Calculations on cubic As1 Ru2 Si1 (Fm-3m, no. 225) with SevenNet-l3i5 (machine-learned potential) (remark: without LO-TO splitting) yield a highest optical phonon frequency at Γ of 205 cm^-1.
Experimentally, Ca (Fm-3m) has a volume of 43.63 Å³/atom (299 K, diffraction). Calculations on fcc calcium with GGA-PBE yield a cell volume per atom of 42.3 Å³/atom.
With PET-OMat-S (machine-learned potential), we obtain for HfWO4 (Pmn21) (remark: doubtful: it relaxed to a cell whose proportions differ from the given one's by over 8%) a cell volume per atom of 12.5 Å³/atom.
With PET-MAD-S 1.6 (machine-learned potential), we obtain for monoclinic Ge2 Sb2 Se2 Te3 (Cm, no. 8) an E_form of -0.10 eV atom⁻¹.